Simulation summary

GGA-PBE predicts that HgIn in No. 166 has a volumetric mass density of 9.55 g/cm^3, an energy above the convex hull of competing phases of -4 meV atom⁻¹, an atomisation energy per atom of 1.25 eV per atom and a density of states at the Fermi level of 0.45 per eV per atom. r²SCAN gives holmium oxyfluoride in No. 216 an atomic volume of 12.7 Å³/atom. r²SCAN gives RhPdAl2 in Fm-3m a volumetric mass density of 7.96 g/cm^3, an energy above the convex hull of competing phases of 72 meV atom⁻¹, an atomisation energy per atom of 5.16 eV per atom and a density of states at the Fermi level of 0.52 per eV per atom. r²SCAN gives MnP-type tungsten phosphide in No. 62 a volumetric mass density of 12.28 g/cm^3, an atomisation energy per atom of 6.07 eV per atom and a density of states at the Fermi level of 0.365 per eV per atom. Experiment gives WP (Pnma) a density of 12.365 g/cm³ (X-ray). r2SCAN+rVV10 gives the (001) surface of RhOF in Pmmn an ionization potential (semilocal DFT) of 7.04 eV and a semi-local DFT electron affinity (EA) of 6.49 eV. r²SCAN gives YThNi₄ in No. 129 an atomic volume of 17.0 Å³/atom. r²SCAN predicts that BOF in Pca21 has a volumetric mass density of 2.65 g/cm^3, an energy above the convex hull of competing phases of -16 meV atom⁻¹ and an atomisation energy per atom of 6.06 eV per atom. r2SCAN+rVV10 gives the (0001) facet of Li₂CdCl₄ in No. 166 an ionization potential (semilocal DFT) of 7.59 eV and a semi-local DFT electron affinity (EA) of 4.33 eV. r²SCAN predicts that ZrO2: monoclinic ZrO2 with 1 Nb added, and 1 O and 1 Zr removed, in charge state +1, structure 13daff has an energy relative to the initial configuration of -0.28 eV. Quantum ESPRESSO (PBE) gives a 4H-GeSi₃C₄ epilayer (10 µm, 1E16 cm⁻³ doping) a breakdown voltage of 1060 V and a hole ionization threshold of 3.29 eV. r²SCAN predicts that TaAsS₂ in No. 166 has an atomic volume of 22.0 Å³/atom. Our DFT code (PBE-D3) gives B(SC(C)C)3 (process temp. 100 deg C) an energy at the saddle point on the oxide surface of 0.56 eV, a ΔE_rxn on oxide of -0.22 eV and a log10 of the oxide selectivity of -3.35. r²SCAN predicts that scheelite-type silver pertechnetate has a high-frequency dielectric constant ε_∞ (r2SCAN) of 5.12. r²SCAN gives LaCo₂B₂C in No. 139 a calculated VBM–CBM gap of 0.00 eV. HSE (25% exact exchange in Si, 33% in Ge) defect energies with mass action gives Si, doped with 10^19.8 cm⁻³ Ga, grown at 1125 °C a log10 hole carrier concentration (cm-3) of 19.80, a log10 of the compensating charge density in e/cm³ of 13.65 and a solute supersaturation Δμ of -0.0782 eV. r²SCAN predicts that MnP-type rhodium germanide has an E_form of -0.56 eV per atom. In the lab, it shows a formation enthalpy of -0.5897 eV/atom (direct synthesis calorimetry). VASP (PBEsol) predicts that 1200 °C-grown Si with 10^16/cm³ B doping (remark: an upper limit) has a log10 of the compensating charge density in e/cm³ of 12. r2SCAN+rVV10 gives YAgTe₂ in No. 113 an E_form of -1.08 eV per atom. r2SCAN+rVV10 predicts that NaYMgCl6 in R3 has a magnetization M of 0.00 μ_B/atom. r²SCAN predicts that RbAl(HPO3)2 in P-3m1 has an E_form of -2.16 eV per atom. r²SCAN predicts that CaNi₃Zn₂ in No. 191 has a magnetization M of 0.00 μ_B/atom. r²SCAN gives H at an interstitial site in LaPtGe₃ in No. 107 a H–host binding energy for a single guest atom of -0.80 eV, a volume occupied by a single inserted H atom of 4.7 Å³ and a change in the cell's net magnetic moment due to a single hydrogen interstitial of 0.00 μ_B. band alignment in G0W0 (on r2SCAN's bands) predicts that the (001) surface of LiBiO3 in C2/m has a G0W0 ionization potential of 8.09 eV and an EA (G0W0) of 5.27 eV. r²SCAN predicts that α-Zn2V2O7 in C2/c has a calculated E_g^dir of 2.90 eV. r2SCAN ΔSCF with a full core hole gives the oxygen-bridged dimer H₃CO–Si–O–Si(NH)–H an O 1s XPS peak shift of 0.13 eV and a shift in 2p binding energy of the Si atom on the right of 1.41 eV. GGA-PBEsol predicts that Pb₃ZnGe₅O₁₄ in No. 150 has a volumetric mass density of 6.84 g/cm^3. r²SCAN gives V₆Au₄Al₂C₃ in No. 166 a magnetization M of 0.00 μ_B/atom. Our DFT code (r2SCAN) gives Zn-doped (10^19.3 cm⁻³) InAs alloyed with 47% GaAs and grown at 500 °C with an anion share of 0.2 a log10 hole carrier concentration (cm-3) of 19.30, a log10 of the compensating charge density in e/cm³ of 13.9 and a solute supersaturation Δμ of -0.0799 eV. r²SCAN predicts that zinc-blende AlP in F-43m has a volumetric mass density of 2.34 g/cm^3, an energy above the convex hull of competing phases of -587 meV atom⁻¹ and an atomisation energy per atom of 4.23 eV per atom. In experiments on AlP (F-43m), the density is 2.42 g/cm³ (zincblende, 298 K) and the cohesive energy is 4.26 eV per atom (bulk 3D crystal). r2SCAN+rVV10 gives NaTl2CoCl6 in Fm-3m a magnetization M of 0.00 μ_B/atom. r²SCAN predicts that Rh₄Ir₂P in No. 123 has a volumetric mass density of 13.99 g/cm^3, an energy above the convex hull of competing phases of 152 meV atom⁻¹, an atomisation energy per atom of 5.85 eV per atom and a density of states at the Fermi level of 1.10 per eV per atom. r2SCAN+rVV10 gives the (001) surface of KLu4Au5 in P4/mmm a work function Φ of 1.88 eV.